Simulation summary

* PtHg2 (P4/mmm): B3LYP lattice parameter along the a axis 4.885 Å, lattice parameter c 3.012 Å; vs lab value: a = 4.68, c = 2.91 Å
* cementite-type Pd3Si: optB88-vdW lattice parameter along the a axis 5.827 Å, b 7.629 Å, lattice parameter c 5.355 Å; vs lab value: a = 5.735, b = 7.555, c = 5.26 Å (diffraction, on the paper's own axes)
* rutile FeF2: rVV10 lattice parameter along the a axis 4.693 Å, lattice parameter c 3.366 Å; vs lab value: a = 4.697, c = 3.309 Å (rutile)
* Tl3PS4 (Pnma): LDA lattice parameter along the a axis 8.550 Å, b 10.396 Å, lattice parameter c 8.796 Å; vs lab value: a = 8.733, b = 10.849, c = 8.959 Å (diffraction, on the paper's own axes)
* hexagonal YSi2: rVV10 lattice parameter along the a axis 4.121 Å, lattice parameter c 3.975 Å; vs lab value: a = 3.83, c = 4.14 Å (diffraction)
* RbTiO(AsO4) (Pna21): revPBE lattice parameter along the a axis 13.606 Å, b 6.851 Å, lattice parameter c 11.005 Å; vs lab value: a = 13.261, b = 6.679, c = 10.769 Å (295 K, diffraction, on the paper's own axes)
* orthorhombic CaSiN2: HSE lattice parameter along the a axis 5.112 Å, b 10.180 Å, lattice parameter c 14.782 Å; vs lab value: a = 5.123, b = 10.207, c = 14.823 Å (150 K, diffraction, on the paper's own axes)
* CsSmGeSe4 (P212121): vdW-DF2 lattice parameter along the a axis 7.023 Å, b 7.351 Å, lattice parameter c 18.863 Å; vs lab value: a = 6.707, b = 7.067, c = 18.334 Å (298 K, diffraction, on the paper's own axes)
* α-Al2O3: rev-vdW-DF2 lattice parameter along the a axis 4.792 Å, lattice parameter c 13.059 Å; vs lab value: a = 4.758, c = 12.991 Å (α)
* Cs3Cu2I5 (Pnma): BEEF-vdW lattice parameter along the a axis 10.636 Å, b 11.984 Å, lattice parameter c 14.852 Å; vs lab value: a = 10.174, b = 11.653, c = 14.362 Å (diffraction, on the paper's own axes)
* α-BaZn2As2 (Pnma): HSEsol lattice parameter along the a axis 9.935 Å, b 4.211 Å, lattice parameter c 10.785 Å; vs lab value: a = 10.01, b = 4.246, c = 10.91 Å (diffraction, on the paper's own axes)
* Zr3Al (Pm-3m): GGA-PBE lattice parameter along the a axis 4.380 Å; vs lab value: a = 4.372 Å (Cu3Au type)
* defect chalcopyrite HgIn2Te4 (I-4): GGA-PBEsol lattice parameter along the a axis 6.232 Å, lattice parameter c 12.398 Å; vs lab value: a = 6.186, c = 12.37 Å (defect chalcopyrite, 298 K, structure assignment uncertain)
* 1T-CrTe2: r2SCANh lattice parameter along the a axis 3.893 Å, lattice parameter c 6.144 Å; vs lab value: a = 3.796, c = 6.026 Å (1.6 K, neutron powder diffraction)
* BaCuSeF (P4/nmm): rev-vdW-DF2 lattice parameter along the a axis 4.226 Å, lattice parameter c 9.080 Å; vs lab value: a = 4.239, c = 9.122 Å
* Pb3BiV3O12 (Cc): AM05 lattice parameter along the a axis 10.856 Å, b 15.356 Å, lattice parameter c 9.392 Å, angle β between lattice vectors a and c 125.31 deg